First-principles data

half-Heusler ScNiBi [F-43m] by DFT (r2SCAN) -> density ρ 8.647 g/cm³, average nearest-neighbor distance ⟨d_NN⟩ 2.692 Å, unit-cell edge length a 6.216 Å, Bi-site bond length averaged over the 4 nearest neighbours 2.692 Å; vs experimental value: a = 6.182 Å (powder XRD)
InSbTe3, freestanding sheet, lattice fixed to that of BiSbTe3 by hybrid DFT (HSE06) -> theoretical band gap E_g 0.00 eV